tetragonal TlNaCdSnS₄ [I-4] | r2SCAN (remark: without LO-TO splitting) | highest zone-center phonon: 350 cm⁻¹
rhombohedral YMn₂In [R3m] | MACE-MPA-0 (machine-learned potential) | formation energy: -0.06 eV per atom
cubic RhZnCu₄ [F-43m], cell parameters taken from RhAuCu₄ | r2SCAN | electron-phonon coupling constant λ: 0.465 | electrons' mean free path at 300 K: 5.862 nm
cubic AuSnBi [F-43m] | MACE-MPA-0 (machine-learned potential) | longitudinal speed of sound in a polycrystal: 2.481 km/s | transverse speed of sound in a polycrystal: 0.767 km/s | elastic Debye temperature: 85.64 K
dehydroxylated pyrophyllite (Al₂Si₄O₁₁) [P-1], +1.5% [010] uniaxial strain | r2SCAN+D3(BJ) | lattice constant a: 5.173 Å | lattice constant b: 5.264 Å | lattice constant c: 9.365 Å | density: 2.596 g/cm³ | mean distance to the nearest neighbour: 1.631 Å | shortest distance from Si to its first shell of neighbours: 1.611 Å; vs experiment: Al2Si4O11 (P-1): a = 5.191 Å (powder X-ray diffraction, on the paper's own axes)
monoclinic In₂Al₂N₃Sb [Cm] | r2SCAN | density of states within about 0.2 eV of the Fermi level: 0.180 states/eV per atom
hexagonal Ni₃In₂Bi [P6/mmm] | PBEsol | formation energy: -0.10 eV per atom
tetragonal ordered Cd₀.₅Hg₀.₂₅Zn₀.₂₅S [P-4m2] | GAM | lowest optical phonon at the zone centre (negative if imaginary): 28.71 cm⁻¹
tetragonal K₂FeGeTe₄ [I-42m], +0.5% [001] uniaxial strain | r2SCAN | volume: 33.0 Å³ per atom
trigonal SrCr₂Sb₂ [P-3m1] | PBEsol | density of states within about 0.2 eV of the Fermi level: 0.385 states/eV per atom | spin polarisation near the Fermi level: 60.01 % | shear modulus (Hill average): 21.26 GPa | Young's modulus (Hill average): 55.85 GPa | elastic constant C11: 80.44 GPa | elastic constant C12: 39.44 GPa
monoclinic PbSnSSe [P2/m] | PBEsol | shear modulus (Hill average): 32.09 GPa | Young's modulus (Hill average): 81.11 GPa | Poisson's ratio (Hill average): 0.264 | longitudinal speed of sound in a polycrystal: 3.785 km/s | transverse speed of sound in a polycrystal: 2.144 km/s | elastic Debye temperature: 239.7 K
orthorhombic Ba₂PbF₆ [Immm], (010) biaxial strain, ε∥ = +1.6%, ε⊥ = 0 | optB88-vdW (remark: without LO-TO splitting) | highest zone-center phonon: 312 cm⁻¹
open-framework silicon (Si24), +1.12% [010]/[001] shear strain | PBEsol | calculated band gap: 0.39 eV; vs experiment: unstrained Si (Si24, Cmcm): band gap 1.35 eV (quasi-direct)
ZrFe3Co2 [Imm2] | HSE06 | calculated band gap: 0.00 eV
orthorhombic ordered Hf₀.₅Zr₀.₅O₂ [Cmmm], under biaxial strain of +1% in the (100) plane | r2SCAN-L | volume: 12.9 Å³ per atom
cubic Cs₂VMnF₆ [Fm-3m], cell parameters taken from Rb₂VMnF₆ | LDA | magnetic moment: 0.20 μB per atom